r2SCAN+rVV10 predicts that La3SeS3 (R-3) has a free-carrier plasma frequency of 1.94 eV, a square root of the mean-square Fermi velocity of 3.02 ×10⁵ m/s, an electrical resistivity times electron MFP of 43.3 ×10⁻¹⁶ Ω m², an ωp,min of 1.78 eV, a max. plasma freq. of 2.23 eV and a resistivity–mean free path product along the best axis of 39.4 ×10⁻¹⁶ Ω m². r²SCAN gives intermetallic CrRu (Cmmm) a N_3d(EF) of Cr in states/(eV·Cr atom) of 0.73 and a N_4d(EF) of Ru in states/(eV·Ru atom) of 0.61. r²SCAN gives intermetallic VCo2Ga3 (P4/mmm) a formation energy from the elements of -0.20 eV atom⁻¹. r²SCAN gives intermetallic La4Pd3Au5 (Pm) an avg. Bader vol. (La) of 21.4 Å³, an avg. Bader vol. (Pd) of 22.1 Å³ and an avg. Bader vol. (Au) of 24.6 Å³. r²SCAN predicts that intermetallic FeCo2 (Cmcm) has a Fe 3d orbital occupancy per atom of 6.7, a normalized first moment of the occupied Fe 3d projected density of states about EF of -3.21 eV, a Co 3d orbital occupancy per atom of 7.7 and a normalized first moment of the occupied Co 3d projected density of states about EF of -3.19 eV. r2SCAN+rVV10 gives C8H10BrNO (P-1) a N 2p orbital occupancy per atom of 3.9, a N 2p-band center vs. VBM (occupied states) of -7.84 eV, a Br 4p orbital occupancy per atom of 5.7 and a Br 4p-band center vs. VBM (occupied states) of -0.32 eV. r2SCAN+rVV10 gives RbCaSbS4 (P21/m) a calculated minimum direct energy gap of 2.41 eV and a calculated SOC-corrected band gap of 2.38 eV. r²SCAN predicts that defect chalcopyrite manganese selenogallate has an effective mass of holes in the a–b plane of 1.9 m_e and a hole mass parallel to the c-axis of 1.5 m_e. r²SCAN predicts that intermetallic Ba2NiPt3Sn4 (P-4m2) has a cell volume per atom of 23.8 Å³ per atom. r²SCAN predicts that ordered Hf0.5Ti0.5O2 (P2/c) has a bulk modulus B of 199 GPa. Measurements on Hf0.5Ti0.5O2 (columbite-type (alpha-PbO2), disordered cations, Pbcn) find a bulk modulus of 147 GPa (ceramic, 300 K, high-pressure x-ray diffraction). r²SCAN gives TaFe4B2 (Cmmm) a NN B–B separation of 1.72 Å, a nearest-neighbour bond length d(Fe–B) of 2.14 Å and a nearest-neighbour bond length d(Ta–B) of 2.51 Å. r²SCAN gives LaNiCuAl (R3m) an unscreened free-carrier plasma energy ħω_p of 4.63 eV, a lowest bare plasma energy over all polarisations of 3.21 eV, a lowest-energy plasmon of 12.67 eV, a localized surface plasmon resonance quality factor −ε1/ε2 at 633 nm of 0.41, a solar-weighted absorptance of an optically thick sample of 39 % and a daylight transmittance of a 10 nm film of 33 %. r²SCAN gives GaHf4S8 (gallium hafnium sulfide) (F-43m) a N_4s(EF) of Ga in states/(eV·Ga atom) of 0.19, a N_4p(EF) of Ga in states/(eV·Ga atom) of 0.11, a N_5d(EF) of Hf in states/(eV·Hf atom) of 0.99 and a N_3p(EF) of S in states/(eV·S atom) of 0.087. r²SCAN gives YZn5Ga2 (Immm) an avg. Bader vol. (Y) of 17.2 Å³, an avg. Bader vol. (Zn) of 16.1 Å³ and an avg. Bader vol. (Ga) of 18.8 Å³. r2SCAN + SOC predicts that C14H16F2N2O3 (P-1) has a spin splitting of the valence band of 0.00 meV, a valence-band spin-splitting coefficient α of 0.00 eV Å, a conduction-band spin splitting of 0.00 meV and a SOC-induced spin-splitting parameter α (conduction band) of 0.00 eV Å. r2SCAN shifted to the HSE06 gap predicts that Na3Ca2RuO6 (sodium calcium ruthenium oxide) (C2/m) has an E_onset (direct absorption, α = 1/μm) of 3.19 eV, a calculated absorption threshold measured from the band-gap energy of 0.15 eV, an E_onset (direct absorption, α = 10/μm) of 3.27 eV, a direct absorption coefficient at 589 nm of 0.00 per μm and an ideal solar cell efficiency for a 0.5 μm thick absorber with direct absorption only of 1.9 %. r²SCAN predicts that intermetallic PtAuSn4 (P4/mmm) has a wavelength of the dip in R(λ) of 420 nm and a reflectance at the dip of 52 %. r²SCAN gives intermetallic Cr2MnRu (P4mm) an unscreened free-carrier plasma energy ħω_p of 2.25 eV, a lowest bare plasma energy over all polarisations of 1.88 eV, a lowest-energy plasmon of 19.51 eV, a solar-weighted absorptance of an optically thick sample of 43 %, a daylight transmittance of a 10 nm film of 13 % and a width of the photon-energy range with hyperbolic dispersion of 0.00 eV. r2SCAN+rVV10 gives TlCu(CO3)(OH) (P63/m) a conduction-band effective mass along c of 17 m_e. r²SCAN predicts that YScSb (yttrium scandium antimonide) (P4/nmm) has an electric field gradient (EFG) Vzz at yttrium nuclei of -4.76 ×10²¹ V/m², an asymmetry parameter η of the Y EFG tensor of 0.00, an electric field gradient (EFG) Vzz at scandium nuclei of 0.01 ×10²¹ V/m², an electric field gradient (EFG) Vzz at antimony nuclei of 3.03 ×10²¹ V/m², an asymmetry parameter η of the Sb EFG tensor of 0.00 and an absolute value of the nuclear quadrupole coupling constant of antimony of 39.8 MHz. r2SCAN+U predicts that Ca6Ni5O15 (P21) has a magnetization M of 0.00 μ_B/atom. r2SCAN shifted to the HSE06 gap predicts that ordered K2ZnSn0.5Si0.5 (Amm2) has a long-wavelength refractive index of 3.01, an optical permittivity ε_opt of 9.05, a RI at 589 nm of 4.42, a long-wavelength birefringence of 0.585, a birefringence Δn at 589 nm of 1.712 and an E_onset (direct absorption, α = 1/μm) of 1.07 eV. r²SCAN predicts that ZrV3C (Pnma) has an interband part of Im ε(ω) at a photon energy of 0.5 eV of 79, an interband part of Im ε(ω) at a photon energy of 0.75 eV of 49, an interband part of Im ε(ω) at a photon energy of 1 eV of 36, an interband part of Im ε(ω) at a photon energy of 1.25 eV of 31, an interband part of Im ε(ω) at a photon energy of 1.5 eV of 28 and an interband part of Im ε(ω) at a photon energy of 2 eV of 23. r2SCAN + SOC gives C3H5N7O5 (P21) a r²SCAN energy gap with spin-orbit interaction of 3.45 eV.